Simulation summary

Task: estimate the DFT (r2SCAN) result for Fe13Ge3 [Pm-3m] (ε_[110] = -0.75%, uniaxial).
Answer: mass density 8.153 g/cm3, mean NN distance 2.477 Å, minimum first-shell coordination distance d_min of Fe 2.455 Å, maximum distance from Fe to its first-shell neighbors 2.543 Å and average transverse strain 0.363 %

Task: estimate the DFT (r2SCAN) result for B2 CoSi (ε_[001] = +0.8%, uniaxial).
Answer: mass density 6.838 g/cm3, mean NN distance 2.394 Å, minimum first-shell coordination distance d_min of Co 2.394 Å, maximum distance from Co to its first-shell neighbors 2.394 Å and average transverse strain -0.268 %
Experiment gives unstrained CoSi (cubic, P213) a density of 6.6 g/cm³.

Q: What does DFT (PBEsol) give for Zr2VAl3 [R-3m] (collinear AFM, moments changing sign from one (0001) plane to the next)?
A: The mass density is 5.017 g/cm3 and the mean NN distance is 2.777 Å.

Q: What does DFT (PBEsol) give for Na2MgTiS4 [I-42m]?
A: The mass density is 2.516 g/cm3, the mean NN distance is 2.482 Å, the a-axis lattice constant is 7.172 Å, the lattice constant c is 6.323 Å and the average distance from the Ti site to its 4 nearest neighbors is 2.273 Å.

Task: estimate the DFT (r2SCAN) result for Sc6FeAl2 [P-62m].
Answer: mass density 3.346 g/cm3, mean NN distance 2.819 Å, a-axis lattice constant 7.880 Å, lattice constant c 3.503 Å and mean radius of the first coordination shell around the scandium site 3.124 Å

Task: estimate the DFT (r2SCAN) result for FeSe4 [C2/m].
Answer: mass density 6.061 g/cm3, mean NN distance 2.354 Å, a-axis lattice constant 11.56 Å, b-axis length 3.640 Å, lattice constant c 4.948 Å and angle between the a and c axes of the conventional cell 101.9 °

Q: What does DFT (r2SCAN) give for VFe3 [Pm-3m] (remark: doubtful)?
A: The mass density is 7.566 g/cm3, the mean NN distance is 2.569 Å, the a-axis lattice constant is 3.633 Å and the average distance from the Fe site to its 12 nearest neighbors is 2.569 Å.

Task: estimate the DFT (r2SCAN) result for VPt3 [P6_3/mmc].
Answer: mass density 17.93 g/cm3, mean NN distance 2.716 Å, a-axis lattice constant 5.503 Å, lattice constant c 4.492 Å and average distance from the Pt site to its 12 nearest neighbors 2.754 Å

Q: What does DFT (r2SCAN) give for La3PtPd8 [R-3m]?
A: The mass density is 10.54 g/cm3, the mean NN distance is 2.808 Å, the a-axis lattice constant is 5.416 Å, the lattice constant c is 27.23 Å and the mean radius of the first coordination shell around the lanthanum site is 3.348 Å.

Task: estimate the DFT (r2SCAN) result for Au2Cu3NiGa2 [Amm2] (remark: doubtful: two programs disagree under PBEsol).
Answer: mass density 11.83 g/cm3

Q: What does DFT (PBEsol) give for Fe5GaSn2 [P4/mmm]?
A: The mass density is 9.117 g/cm3, the mean NN distance is 2.550 Å, the a-axis lattice constant is 6.095 Å, the lattice constant c is 5.750 Å and the average distance from the Sn site to its 8 nearest neighbors is 2.619 Å.

Task: estimate the DFT (PBEsol) result for UCo2Ge2 [I4/mmm].
Answer: mass density 11.01 g/cm3, mean NN distance 2.455 Å, a-axis lattice constant 3.966 Å, lattice constant c 9.614 Å and average distance from the Co site to its 4 nearest neighbors 2.304 Å
In experiments on it, a = 4.008, c = 9.842 Å (diffraction).

Q: What does DFT (PBEsol) give for Ti4ZnCd [Pmmn]?
A: The mass density is 6.156 g/cm3, the mean NN distance is 2.742 Å, the a-axis lattice constant is 2.785 Å, the b-axis length is 12.88 Å, the lattice constant c is 5.554 Å and the average distance from the Zn site to its 12 nearest neighbors is 2.898 Å.

Task: estimate the hybrid DFT (HSE06) result for Be4CdSe5 [P3m1].
Answer: mass density 4.723 g/cm3, mean NN distance 2.260 Å, a-axis lattice constant 3.740 Å, lattice constant c 31.55 Å and average distance from the Se site to its 4 nearest neighbors 2.325 Å

Q: What does DFT (r2SCAN) give for TaSb2BiO10 [Cm] (at 8 GPa)?
A: The mass density is 7.281 g/cm3, the mean NN distance is 1.927 Å and the average distance from the Sb site to its 6 nearest neighbors is 1.946 Å.

Q: What does DFT (PBEsol) give for CaCuAuGeS4 [C2]?
A: The mass density is 5.122 g/cm3, the mean NN distance is 2.348 Å, the a-axis lattice constant is 8.959 Å, the b-axis length is 7.292 Å, the lattice constant c is 6.557 Å and the angle between the a and c axes of the conventional cell is 130.6 °.

Task: estimate the DFT (r2SCAN) result for Ca2LaPt2PdGa3 [Amm2] (under an applied pressure of 6 GPa).
Answer: mass density 8.856 g/cm3, mean NN distance 2.723 Å, minimum first-shell coordination distance d_min of Ca 2.899 Å, maximum distance from Ca to its first-shell neighbors 3.234 Å and change in cell volume -5.931 %

Task: estimate the DFT (PBEsol) result for MnRu4CuGa2 [P4/mmm].
Answer: mass density 10.62 g/cm3, mean NN distance 2.558 Å, a-axis lattice constant 4.186 Å, lattice constant c 5.905 Å and average distance from the Ru site to its 8 nearest neighbors 2.562 Å

Task: estimate the DFT (PBEsol) result for LaSb2 [P4/nmm].
Answer: mass density 7.253 g/cm3, mean NN distance 3.204 Å, a-axis lattice constant 4.523 Å, lattice constant c 8.561 Å and average distance from the La site to its 9 nearest neighbors 3.299 Å

Task: estimate the DFT (r2SCAN) result for PbHg3Te4 [Amm2].
Answer: mass density 7.093 g/cm3, mean NN distance 2.892 Å, a-axis lattice constant 4.702 Å, b-axis length 9.770 Å, lattice constant c 13.45 Å and average distance from the Pb site to its 4 nearest neighbors 3.097 Å

Q: What does DFT (r2SCAN) give for Pd6TlSb [P4/mmm]?
A: The mass density is 12.21 g/cm3, the mean NN distance is 2.830 Å, the a-axis lattice constant is 5.724 Å, the lattice constant c is 4.006 Å and the average distance from the Tl site to its 12 nearest neighbors is 2.868 Å.

Task: estimate the DFT (r2SCAN) result for Ta5V3N8 [Amm2].
Answer: mass density 12.28 g/cm3, mean NN distance 2.141 Å, a-axis lattice constant 5.453 Å, b-axis length 5.797 Å, lattice constant c 10.01 Å and average distance from the V site to its 6 nearest neighbors 2.148 Å

Task: estimate the DFT (r2SCAN) result for zinc blende InSb [F-43m] (biaxial ε∥ = +1.6%, (110) plane).
Answer: mass density 5.452 g/cm3, mean NN distance 2.852 Å, minimum first-shell coordination distance d_min of Sb 2.852 Å, maximum distance from Sb to its first-shell neighbors 2.870 Å and (110) out-of-plane strain -1.032 %
In the lab, unstrained InSb (F-43m) shows a density of 5.775 g/cm³ (298 K).

Task: estimate the DFT (r2SCAN) result for Hf2GeSi2 [P4/mbm].
Answer: mass density 9.440 g/cm3, mean NN distance 2.536 Å, a-axis lattice constant 6.764 Å, lattice constant c 3.735 Å and average distance from the Ge site to its 4 nearest neighbors 2.686 Å

Q: What does DFT (r2SCAN) give for Ga4B3N6As [R3m]?
A: The mass density is 5.453 g/cm3, the mean NN distance is 1.743 Å, the a-axis lattice constant is 3.071 Å, the lattice constant c is 52.60 Å and the average distance from the As site to its 3 nearest neighbors is 1.962 Å.

Q: What does DFT (PBEsol) give for W2Pt2S6TeSe [Cm]?
A: The mass density is 8.207 g/cm3, the mean NN distance is 2.408 Å, the a-axis lattice constant is 11.12 Å, the b-axis length is 6.940 Å, the lattice constant c is 8.148 Å and the angle between the a and c axes of the conventional cell is 131.9 °.

Task: estimate the DFT (r2SCAN) result for CSi7 [R-3m].
Answer: mass density 2.347 g/cm3, mean NN distance 2.209 Å, a-axis lattice constant 3.762 Å, lattice constant c 72.25 Å and average distance from the C site to its 4 nearest neighbors 2.134 Å

Task: estimate the r2SCAN+rVV10 result for Mn2GeCl6 [C2/m].
Answer: mass density 3.095 g/cm3, mean NN distance 2.545 Å, a-axis lattice constant 15.85 Å, b-axis length 3.724 Å, lattice constant c 7.301 Å and angle between the a and c axes of the conventional cell 100.2 °

Task: estimate the DFT (PBEsol) result for YCo2Si2 [I4/mmm].
Answer: mass density 6.146 g/cm3, mean NN distance 2.394 Å, a-axis lattice constant 3.831 Å, lattice constant c 9.680 Å and average distance from the Y site to its 16 nearest neighbors 3.034 Å
Experimentally, it has a = 3.888, c = 9.734 Å (powder, X-ray diffraction).

Q: What does DFT (r2SCAN) give for HgCdSTe [R3m]?
A: The mass density is 6.445 g/cm3, the mean NN distance is 2.631 Å, the a-axis lattice constant is 4.412 Å, the lattice constant c is 43.34 Å and the average distance from the Hg site to its 4 nearest neighbors is 2.714 Å.

Task: estimate the DFT (r2SCAN) result for La2Hf2O7 [P2_1].
Answer: mass density 7.913 g/cm3, mean NN distance 2.100 Å, a-axis lattice constant 8.038 Å, b-axis length 5.726 Å, lattice constant c 13.77 Å and angle between the a and c axes of the conventional cell 98.40 °
Experiment gives La2Hf2O7 (pyrochlore, Fd-3m) a density of 7.84 g/cm³.

Q: What does DFT (r2SCAN) give for LaLu2O4 [Cmcm]?
A: The mass density is 9.303 g/cm3, the mean NN distance is 2.256 Å, the a-axis lattice constant is 3.300 Å, the b-axis length is 10.96 Å, the lattice constant c is 10.91 Å and the average distance from the Lu site to its 6 nearest neighbors is 2.264 Å.